Computed values

Compound  Symmetry  System  Functional  Remark  Result  expt.
PrRuSi  P4/nmm, No. 129  -  HSE06  -  DOS near E$_F$ (about ±0.2 eV) 0.534 states/eV per atom; spin polarisation near the Fermi level -26.30 %; maximum atom-resolved spin moment 2.095 Bohr magnetons  ordered moment 2.67 μB (for Pr, by neutron diffraction)
Hf$_2$NiSi$_2$  C2/m, No. 12  -  r2SCAN+rVV10  -  DOS near E$_F$ (about ±0.2 eV) 0.512 states/eV per atom  -
TiVMo$_2$N$_2$  Amm2, No. 38  -  HISS  -  DOS near E$_F$ (about ±0.2 eV) 0.411 states/eV per atom  -
CsCuAs  C2/m, No. 12  (100) plane strained biaxially by -1.5%  PBEsol  -  DOS near E$_F$ (about ±0.2 eV) 0.677 states/eV per atom  -
PtVMoS$_6$  Cm, No. 8  -  LDA  -  DOS near E$_F$ (about ±0.2 eV) 0.352 states/eV per atom  -
RhLi$_7$  Fm$\bar{3}$m, No. 225  under +1.12% shear between [001] and [110]  SCAN+rVV10  -  DOS near E$_F$ (about ±0.2 eV) 0.377 states/eV per atom; strain-induced change in total energy 0.983 meV per atom; τ$_{shear}$ 0.276 GPa  -
RhCu2Al4  Cmmm  +2% biaxial strain in the (001) plane, other dimensions held  r2SCAN  -  DOS near E$_F$ (about ±0.2 eV) 0.232 states/eV per atom; mean in-plane normal stress in the tension-positive convention 6.379 GPa  -
SnMoSSe$_3$  Pm, No. 6  -  MS-PBEl  doubtful: the average over energy may be far from the value at the Fermi level itself, and can even change the other way  DOS near E$_F$ (about ±0.2 eV) 0.320 states/eV per atom  -
Ba$_6$ZnAu  I4/mmm, No. 139  -  r2SCAN+rVV10  -  DOS near E$_F$ (about ±0.2 eV) 1.069 states/eV per atom  -
Zr$_2$CuAs$_2$  P6$_3$/mmc, No. 194  -  HSE06  -  DOS near E$_F$ (about ±0.2 eV) 0.369 states/eV per atom; G$_{VRH}$ 59.04 GPa; isotropic Young's modulus in the Voigt–Reuss–Hill (VRH) scheme 154.0 GPa; elastic stiffness constant C$_{11}$ 214.1 GPa; elastic stiffness constant C$_{12}$ 107.9 GPa; elastic stiffness constant C$_{13}$ 100.4 GPa  -
Pt$_6$Ag$_2$Zn  Fmmm, No. 69  (001) plane strained biaxially by +2.4%  r2SCAN+SOC  -  DOS near E$_F$ (about ±0.2 eV) 0.833 states/eV per atom  -
Ni3Ag2CuSn2  Pm  -  HSEsol  -  DOS near E$_F$ (about ±0.2 eV) 0.331 states/eV per atom  -
Pt2Pd3Si4  P3m1  on the lattice of Pt2Ni3Si4  PBEsol  -  DOS near E$_F$ (about ±0.2 eV) 0.378 states/eV per atom  -
Ca$_2$Cu$_3$PdGe$_2$P$_2$  C2, No. 5  (001) plane strained biaxially by +2.4%  BEEF-vdW  -  DOS near E$_F$ (about ±0.2 eV) 0.260 states/eV per atom  -
AgAu2Pb  Cmc21  -  TM  doubtful  DOS near E$_F$ (about ±0.2 eV) 0.380 states/eV per atom  -
Ir2PdSi2  P4/mbm  -  r2SCAN  -  DOS near E$_F$ (about ±0.2 eV) 0.320 states/eV per atom  -